First-principles data

C15 Al₂Sc
functional: r2SCAN+D3
volume per atom: 17.7 Å^3/atom

Ti₄CdCu₃O₁₂ (Im3̄)
functional: PBEsol
volume per atom: 10.0 Å^3/atom
experiment: volume = 10.09 Å³/atom (diffraction)

YCo3B2 (P6/mmm)
functional: r2SCAN+D4
spin magnetic moment of Co: 0.61 μB

Co2TiGa (Fm-3m)
functional: vdW-DF3-opt2
volume per atom: 12.1 Å^3/atom
experiment: volume = 12.47 Å³/atom (diffraction)

half-Heusler TiNiSn (F-43m)
functional: r2SCANh
a-axis lattice constant: 5.885 angstrom
experiment: a = 5.93 Å (half-Heusler, MgAgAs type)

zero-dimensional perovskite tetracesium lead hexabromide (R3̄c)
functional: r2SCAN+rVV10
formation energy from the elements: -1.80 eV/atom

CoGa₂O₄ (cobalt gallate) (Imma)
functional: BLYP
remark: in its own antiferromagnetic order
magnetic moment: 0.00 μB per atom

rutile iridium oxide
functional: optB88-vdW
spin magnetic moment of Ir: 0.00 μB

Sn₂RbBr₅ (I4/mcm), structure relaxed with r2SCAN+rVV10
functional: HSE06
calculated Eg (direct): 3.25 eV
experiment: optical gap = 3.2 eV (powder, optical spectroscopy)

rock-salt KCl (Fm-3m)
functional: B3LYP
remark: without LO-TO splitting
highest optical phonon frequency at Γ: 127 cm⁻¹
experiment: highest zone-centre phonon = 145.4 cm⁻¹

fluorite cadmium fluoride (Fm3̄m)
functional: HSEsol
bulk modulus B0: 117 GPa
experiment: bulk modulus = 105.4 GPa (adiabatic)

xenotime holmium phosphate
functional: revPBE+D3
bulk modulus B0: 148 GPa
experiment: bulk modulus = 152 GPa (zircon, single crystal, 300 K, high-pressure single-crystal XRD)

BN (F-43m)
functional: HSEsol
highest Γ phonon frequency (with NAC): 1342 cm⁻¹
νLO(Γ): 1342 cm⁻¹
experiment: zone-centre LO phonon = 1305 cm⁻¹ (cubic, polycrystal, Raman scattering)

wurtzite zinc sulfide (P6₃mc)
functional: r2SCAN
remark: of the electrons alone, at long wavelengths
real part of the refractive index: 2.32
Δn: 0.0234
experiment: ZnS (wurtzite, P63mc): size of the birefringence = 0.02; ZnS (β, F-43m): refractive index = 2.3 (300 K)

1T-nickel ditelluride (P3̄m1)
functional: r2SCAN0
spin magnetic moment of Ni: 1.00 μB

cubic V₄GaS₈
functional: rev-vdW-DF2
formation energy from the elements: -1.01 eV/atom

NbI5 (P-1)
functional: r2SCAN+rVV10
a-axis lattice constant: 7.031 angstrom
unit cell dimension b: 7.623 angstrom
c: 10.353 angstrom
interaxial angle alpha: 108.98 deg
lattice angle β: 90.95 deg
γ: 116.28 deg
experiment: a = 7.591, b = 10.322, c = 6.977 Å (X-ray diffraction, on the paper's own axes)

CsCl-type GaRh
functional: HSE06
formation energy from the elements: -0.93 eV/atom
experiment: formation enthalpy = -146 kJ/mol (give or take 0.024, by direct synthesis calorimetry)

scheelite zirconium germanate
functional: revPBE+D3
elastic constant C33: 295 GPa
elastic constant C44: 69.3 GPa
elastic constant C66: 89.5 GPa

Tb3Fe5O12 (Ia-3d)
functional: rev-vdW-DF2
formation energy from the elements: -2.34 eV/atom

tetragonal thallium indium ditelluride (I4/mcm)
functional: HSE06, corrected for spin-orbit coupling
formation energy from the elements: -0.43 eV/atom

GdK₃F₆ (P2₁/c)
functional: PBE+D3
spin magnetic moment of Gd: 6.78 μB

In₃Ru (P4₂/mnm), structure from r2SCAN relaxation
functional: G0W0 from r2SCAN
calculated Eg (direct): 0.92 eV

Fe2Mo3O8 (P63mc)
functional: AM05
a-axis lattice constant: 5.747 angstrom
c: 9.820 angstrom
experiment: a = 5.78, c = 10.061 Å (hexagonal polar, 275 K, neutron powder diffraction)

AuLa (Pnma)
functional: RPBE
a-axis lattice constant: 7.724 angstrom
unit cell dimension b: 4.959 angstrom
c: 6.023 angstrom
experiment: a = 7.605 Å (single crystal, 295 K, single-crystal X-ray diffraction, on the paper's own axes)

columbite nickel niobate, geometry: r2SCAN+U
functional: PBE0
calculated energy gap: 4.91 eV
experiment: band gap = 2.2 eV (columbite-type orthorhombic)

Ruddlesden-Popper Zr₂Ba₃S₇ (P4₂/mnm), structure relaxed with r2SCAN+rVV10
functional: CAM-B3LYP
calculated Eg (direct): 4.32 eV
experiment: band gap = 1.28 eV (single crystal, 295 K, photoluminescence peak)

gamma-copper(I) bromide (F4̄3m)
functional: r2SCAN+rVV10
elastic constant C33: 61.0 GPa
elastic constant C44: 15.9 GPa
elastic constant C66: 15.9 GPa
experiment: C44 = 14.7 GPa

C15 ZrMo2 (Fd-3m)
functional: r2SCAN-L
magnetic moment: 0.00 μB per atom

B2 AgMg
functional: optB86b-vdW
elastic constant C33: 87.4 GPa
elastic constant C44: 51.0 GPa
elastic constant C66: 51.0 GPa
experiment: C44 = 51.7 GPa (beta', single crystal, 77 K)

ε-FeSi (P213)
functional: LDA
spin magnetic moment of Fe: 0.00 μB

BaTi₄O₉ (barium tetratitanate) (Pmmn)
functional: BLYP
electronic contribution to the dielectric constant: 5.62